First-principles data

Crystal & Space group & Method & Remark & Result & experimental value \\
\hline
PbBi2S4 & Pnma & vdW-DF2 & it relaxed far from the starting structure & cell volume per atom 29.0 Å³/atom & volume 24.86 Å³/atom (diffraction) \\
h-holmium manganite & - & PBE+D3 & - & a 6.076 angstrom; unit cell dimension c 11.456 angstrom & a = 6.136, c = 11.42 Å (hexagonal) \\
CsCl-type HfRh & - & HSEsol & - & site-resolved spin magnetic moment of Rh 0.28 Bohr magnetons & - \\
CsCl-type LuPd & Pm$\bar{3}$m & HSE06+D3 & - & enthalpy of formation -1.03 eV atom⁻¹ & - \\